Task: estimate the HSE06+D3(BJ) result for SnPtS2Se2 (C2/m) (-0.8% axial strain in the [001] direction).
Answer: calculated smallest direct gap 1.758 eV, total energy per atom referenced to zero strain 0.627 meV/atom and stress along the uniaxial loading direction (positive for tension) -1.137 GPa

Q: What does DFT (LDA) give for wurtzite ZnSe (P63mc) (at 2 GPa)?
A: The calculated smallest direct gap is 1.394 eV.
Experimentally, ZnSe (wurtzite, P63mc) at ambient pressure has a band gap of 2.8 eV.

Task: estimate the rMGGAC result for HCdOF (Pnma).
Answer: calculated smallest direct gap 2.813 eV

Task: estimate the rSCAN result for Li2HfN2 (P-3m1).
Answer: calculated smallest direct gap 3.149 eV

Task: estimate the DFT-r2SCAN result for Rb2NaAlF6 (P-3m1).
Answer: calculated smallest direct gap 7.119 eV

Q: What does DFT-r2SCAN give for Ba2ZrPtO6 (Fm-3m)?
A: The calculated smallest direct gap is 1.929 eV.

Q: What does DFT (LDA) give for SiP (P-3m1) ((0001) in-plane biaxial strain of +1%)?
A: The calculated smallest direct gap is 1.579 eV.
As measured, unstrained SiP (Cmc21) has a band gap of 1.71 eV.

Q: What does DD-r2SCANH+SOC give for InAsS3 (Cmc21)?
A: The calculated smallest direct gap is 2.163 eV.

Task: estimate the DD-RSH-CAM result for BiInS3 (P21/m) ((010) in-plane biaxial strain of +0.8%).
Answer: calculated smallest direct gap 2.460 eV
As measured, BiInS3 (Pnma) has a band gap of 1.3 eV (film, 500 nm, optical absorption).

Task: estimate the DFT (LDA) result for Pb5SSe3Te (R3m) (remark: doubtful: the gap is so narrow that the bands may be crossed or inverted).
Answer: calculated smallest direct gap 0.132 eV

Task: estimate the DD-RSH-CAM result for MgAc2O4 (I4/mmm).
Answer: calculated smallest direct gap 5.270 eV

Task: estimate the DFT-HSE06 result for KLaSrF6 (P3).
Answer: calculated smallest direct gap 9.236 eV, isotropic shear modulus μ (Hill approximation) 30.00 GPa, E_Hill 76.34 GPa, second-order elastic constant C11 95.12 GPa, second-order elastic constant C12 39.77 GPa and second-order elastic constant C13 30.47 GPa